Simulation summary

Q: What does DFT (PBEsol) give for Zr3NbSb2As2 [P-6m2]?
A: The volume is 21 Å³ per atom.

Q: What does SevenNet-l3i5 (machine-learned potential) give for rhombohedral SrLa2SnO6 [R3] (R3 ordered phase, 62% dissimilar pairs) (remark: doubtful: a label or description may not fit the structure that was computed)?
A: The volume is 16 Å³ per atom.

Task: estimate the MACE-MPA-0 (machine-learned potential) result for hexagonal LiO [P63/mmc] (+0.75% uniaxial strain along [1-100]).
Answer: volume 9 Å³ per atom
Experimentally, unstrained LiO (P63/mmc) has a volume of 8.47 Å³/atom (diffraction).

Task: estimate the MACE-MPA-0 (machine-learned potential) result for trigonal ordered Sc4.5Al1.5N [P-3m1] ((0001) biaxial strain, ε = +3%).
Answer: volume 20 Å³ per atom

Q: What does DFT (r2SCAN) give for monoclinic FeCoNi2B4 [Pm] (-1.5% uniaxial strain parallel to [100])?
A: The volume is 8 Å³ per atom.

Q: What does DFT (r2SCAN) give for tetragonal RbLi2CrO4 [I-42m] (AFM, alternating (110) planes)?
A: The volume is 13 Å³ per atom.

Task: estimate the hybrid DFT (HSE06) result for CoPtAl2 [P21] (+0.75% uniaxial strain along [100]) (remark: doubtful).
Answer: volume 14 Å³ per atom

Q: What does DFT (r2SCAN) give for monoclinic BiGa2AlN4 [C2]?
A: The volume is 13 Å³ per atom.

Task: estimate the vdW-DF3-opt2 result for triclinic C6F8O4 [P-1] (under an applied pressure of 1.5 GPa).
Answer: volume 11 Å³ per atom

Task: estimate the DFT (PBEsol) result for Al5Ga3P6Sb2 [Cm].
Answer: volume 22 Å³ per atom

Task: estimate the optB88-vdW result for trigonal ordered WTiS1.5Te2.5 [P3m1].
Answer: volume 24 Å³ per atom

Q: What does EAM (force field) give for CuMoFe2Pt4 [P4/mmm] (-0.75% biaxial strain in the (001) plane)?
A: The volume is 14 Å³ per atom.

Q: What does r2SCAN+D3(BJ) give for triclinic C10H8Br2Cl2N2Pt [P-1] (under an applied pressure of 1 GPa)?
A: The volume is 12 Å³ per atom.
Experimentally, C10H8Br2Cl2N2Pt (P-1) at ambient pressure has a volume of 13.07 Å³/atom (150 K, diffraction).

Q: What does DFT (PBEsol) give for orthorhombic Hg5ZnSe5Te [Pmm2]?
A: The volume is 29 Å³ per atom.

Task: estimate the DFT (PBEsol) result for rhombohedral Sr2ReRhO6 [R-3] (remark: doubtful).
Answer: volume 12 Å³ per atom

Task: estimate the DFT (PBEsol) result for LiAlO2 [I-42d] (I-42d order).
Answer: volume 10 Å³ per atom
When LiAlO2 (P41212) is measured, the volume is 10.43 Å³/atom (345 K, diffraction).